Computed values

## InAlPSb (space group P2221, no. 17)
PBEsol results
calculated band gap: 0.26 eV

## Ba2MnMoO6 (space group I4/m, no. 87), constrained to the Sr2MnMoO6 lattice
HSE06 results
remark: doubtful
largest spin moment on one atom: 2.487 μB
observed: unstrained Ba2MnMoO6 (cubic rock-salt-ordered double perovskite, Fm-3m): ordered moment = 4.04 μB (powder, for Mn, neutron diffraction)

## Sr2Ge3O8 (space group C2/m, no. 12)
HSE06 results
formation energy: -2.22 eV/atom

## FeRh2Ga3 (space group P4/mmm, no. 123), constrained to the FeRh2Al3 lattice
PET-OMat-S (machine-learned potential) results
shear modulus (Hill average): 90.24 GPa
Young's modulus (Hill average): 236.7 GPa
elastic constant C11: 324.8 GPa
elastic constant C12: 149.4 GPa
elastic constant C13: 152.3 GPa
elastic constant C33: 325.3 GPa

## Sr4RhAg3 (space group R-3m)
PET-OMat-S (machine-learned potential) results
elastic constant C44: 15.41 GPa
Poisson's ratio (Hill average): 0.302
longitudinal speed of sound in a polycrystal: 3.116 km/s
transverse speed of sound in a polycrystal: 1.661 km/s
elastic Debye temperature: 180.5 K

## FeMg6Ge2 (space group P-62m, no. 189), (11-20) plane strained biaxially by -1.5%
r2SCAN results
lattice constant a: 7.780 Å
lattice constant c: 3.105 Å
density: 3.498 g/cm³
mean distance to the nearest neighbour: 2.779 Å
shortest distance from Mg to its first shell of neighbours: 2.689 Å
longest distance from Mg to its first shell of neighbours: 3.158 Å

## γ-lithium orthophosphate, (010)-plane biaxial strain: +3%, cell clamped out of plane
r2SCAN results
energy relative to the unstrained cell: 8.699 meV/atom
mean in-plane stress, positive in tension: 4.492 GPa

## tantalum monoarsenide (space group I41md, no. 109)
optPBE-vdW results
volume: 17.9 Å³/atom